First-principles data

DFT-PBE predicts that Li2MnFeO4 in I-4m2 (-2% uniaxial strain along [110]) has a lattice constant a of 4.037 Å, a lattice constant c of 8.694 Å, a density of 4.423 g/cm³, a mean distance to the nearest neighbour of 1.997 Å, a shortest distance from Li to its first shell of neighbours of 2.020 Å and a longest distance from Li to its first shell of neighbours of 2.246 Å.
DFT (r2SCAN) predicts that SrPbSn2O6 in I-42m has a lattice constant a of 5.700 Å, a lattice constant c of 8.263 Å, a density of 7.772 g/cm³ and a mean distance to the nearest neighbour of 2.170 Å.
DFT-PBEsol gives α-cesium lead iodide a lattice constant a of 6.262 Å, a density of 4.876 g/cm³, a mean distance to the nearest neighbour of 3.390 Å, a shortest distance from Pb to its first shell of neighbours of 3.131 Å and a longest distance from Pb to its first shell of neighbours of 3.131 Å. Experiment gives CsPbI3 (Pm-3m) a = 6.289 Å (cubic perovskite).
DFT (r2SCAN) predicts that InAlScYN4 in No. 8 (+2.4% uniaxial strain along [001]) has a lattice constant a of 10.55 Å, a lattice constant b of 3.149 Å, a lattice constant c of 5.922 Å, a density of 5.621 g/cm³, a mean distance to the nearest neighbour of 2.127 Å and a shortest distance from Al to its first shell of neighbours of 1.916 Å.
DFT-PBEsol predicts that Cu2AuI3 in No. 156 has a lattice constant a of 4.289 Å, a lattice constant c of 21.55 Å, a density of 6.817 g/cm³, a mean distance to the nearest neighbour of 2.607 Å, a shortest distance from I to its first shell of neighbours of 2.576 Å and a longest distance from I to its first shell of neighbours of 2.780 Å.
DFT-PBEsol gives NbTaLi2S6 in No. 148 (-1.5% uniaxial strain along [0001]) a lattice constant a of 6.251 Å, a lattice constant c of 16.27 Å, a density of 4.343 g/cm³, a mean distance to the nearest neighbour of 2.426 Å, a shortest distance from Li to its first shell of neighbours of 2.475 Å and a longest distance from Li to its first shell of neighbours of 2.644 Å.
PBE+U gives Bi4Cr3SrO12 in No. 204 a lattice constant a of 8.318 Å.
DFT-PBEsol gives AlMoN2 in P-3m1 a lattice constant a of 2.825 Å, a lattice constant c of 5.272 Å, a density of 6.881 g/cm³ and a mean distance to the nearest neighbour of 2.054 Å.
DFT (r2SCAN) gives HfTiIr2Si4 in Pm (at 1.5 GPa) a lattice constant a of 4.675 Å, a lattice constant b of 3.864 Å, a lattice constant c of 6.460 Å, a density of 10.29 g/cm³, a mean distance to the nearest neighbour of 2.411 Å and a shortest distance from Hf to its first shell of neighbours of 2.456 Å.
DFT-PBE gives BiSnInAg9 in No. 156 (+1% biaxial strain in the (0001) plane) a lattice constant a of 6.141 Å, a lattice constant c of 7.370 Å, a density of 9.750 g/cm³, a mean distance to the nearest neighbour of 2.983 Å, a shortest distance from Sn to its first shell of neighbours of 2.988 Å and a longest distance from Sn to its first shell of neighbours of 3.072 Å.
DFT (LDA) gives Ni2Hf3Si3 in No. 63 (+1.5% biaxial strain in the (001) plane) a lattice constant a of 3.840 Å, a lattice constant b of 9.818 Å, a lattice constant c of 12.61 Å, a density of 10.30 g/cm³, a mean distance to the nearest neighbour of 2.432 Å and a shortest distance from Si to its first shell of neighbours of 2.267 Å. Experimentally, Ni2Hf3Si3 (Cmcm) has a = 3.831, b = 9.862, c = 13.003 Å (diffraction, on the paper's own axes). Experimentally, unstrained Ni2Hf3Si3 (orthorhombic, Cmcm) has a density of 9.97 g/cm³ (X-ray density, X-ray diffraction).
DFT-PBE predicts that IrRhO4 in No. 65 (+1% biaxial strain in the (100) plane) has a lattice constant a of 6.359 Å, a lattice constant b of 6.509 Å, a lattice constant c of 3.183 Å, a density of 9.053 g/cm³, a mean distance to the nearest neighbour of 1.981 Å and a shortest distance from Ir to its first shell of neighbours of 1.947 Å.
DFT-PBEsol gives orthorhombic lanthanum dititanate in No. 36 a lattice constant a of 3.895 Å, a lattice constant b of 25.43 Å, a lattice constant c of 5.532 Å, a density of 5.884 g/cm³, a mean distance to the nearest neighbour of 1.972 Å and a shortest distance from O to its first shell of neighbours of 1.787 Å. As measured, La2Ti2O7 (monoclinic layered perovskite, P21) has a density of 5.78 g/cm³ (theoretical density from unit cell).
DFT-PBEsol gives karrooite (MgTi2O5) in Cmcm a lattice constant a of 3.728 Å, a lattice constant b of 9.715 Å, a lattice constant c of 9.991 Å, a density of 3.672 g/cm³ and a mean distance to the nearest neighbour of 1.887 Å. As measured, it has a = 3.745, b = 9.749, c = 9.991 Å (powder XRD, on the paper's own axes) and a density of 3.66 g/cm³.
DFT-PBE predicts that defect chalcopyrite cadmium gallium telluride in No. 82 (-0.75% uniaxial strain along [001]) has a lattice constant a of 6.269 Å, a lattice constant c of 11.90 Å, a density of 5.412 g/cm³, a mean distance to the nearest neighbour of 2.699 Å, a shortest distance from Cd to its first shell of neighbours of 2.868 Å and a longest distance from Cd to its first shell of neighbours of 2.868 Å. In experiments on unstrained CdGa2Te4 (defect chalcopyrite, I-4), a = 6.08, c = 11.7 Å (298 K) and the density is 5.77 g/cm³.
DFT-PBE gives GaIn2P2As in No. 44 (+1.5% biaxial strain in the (001) plane) a lattice constant a of 4.210 Å, a lattice constant b of 4.227 Å, a lattice constant c of 17.45 Å, a density of 4.665 g/cm³, a mean distance to the nearest neighbour of 2.531 Å and a shortest distance from In to its first shell of neighbours of 2.580 Å.
DFT-PBEsol gives PtLi8O6 in No. 148 (at 2.5 GPa) a lattice constant a of 5.368 Å, a lattice constant c of 14.80 Å, a density of 4.675 g/cm³, a mean distance to the nearest neighbour of 1.898 Å, a shortest distance from O to its first shell of neighbours of 1.853 Å and a longest distance from O to its first shell of neighbours of 2.308 Å. In experiments on PtLi8O6 (R-3) at ambient pressure, a = 5.415, c = 15.014 Å (X-ray diffraction).
PBE+U gives CoNdSrO4 in No. 63 a lattice constant a of 5.459 Å, a lattice constant b of 12.71 Å and a lattice constant c of 5.349 Å.
rev-vdW-DF2 predicts that GeF2 in Pnma has a lattice constant a of 8.338 Å, a lattice constant b of 5.310 Å, a lattice constant c of 4.328 Å, a density of 3.835 g/cm³, a mean distance to the nearest neighbour of 1.904 Å and a shortest distance from F to its first shell of neighbours of 1.859 Å. As measured, GeF2 (orthorhombic, P212121) has a density of 3.64 g/cm³ (298 K).
r2SCAN+D3(BJ) gives MoW3S6Te2 in No. 6 (+0.75% biaxial strain in the (001) plane) a lattice constant a of 5.649 Å, a lattice constant b of 3.284 Å, a lattice constant c of 13.10 Å, a density of 7.490 g/cm³, a mean distance to the nearest neighbour of 2.455 Å and a shortest distance from Mo to its first shell of neighbours of 2.411 Å.
DFT-PBE predicts that SnSi3Ge4 in No. 115 (+1.6% uniaxial strain along [001]) has a lattice constant a of 4.044 Å, a lattice constant c of 11.70 Å, a density of 4.284 g/cm³, a mean distance to the nearest neighbour of 2.473 Å, a shortest distance from Ge to its first shell of neighbours of 2.446 Å and a longest distance from Ge to its first shell of neighbours of 2.629 Å.
DFT-PBEsol gives AlIn3Sb2P2 in Cmm2 (at 3 GPa) a lattice constant a of 8.429 Å, a lattice constant b of 8.510 Å, a lattice constant c of 6.012 Å, a density of 5.212 g/cm³ and a mean distance to the nearest neighbour of 2.501 Å.
DFT-PBE gives AlInCu2O4 in No. 44 (-0.5% biaxial strain in the (100) plane) a lattice constant a of 3.114 Å, a lattice constant b of 22.90 Å, a lattice constant c of 5.455 Å, a density of 5.684 g/cm³, a mean distance to the nearest neighbour of 1.903 Å and a shortest distance from Al to its first shell of neighbours of 1.908 Å.
DFT (r2SCAN) predicts that TiZrHf2O8 in No. 21 (+1.6% uniaxial strain along [001]) has a lattice constant a of 5.519 Å, a lattice constant b of 10.29 Å, a lattice constant c of 5.665 Å, a density of 6.444 g/cm³, a mean distance to the nearest neighbour of 2.010 Å and a shortest distance from Ti to its first shell of neighbours of 1.963 Å.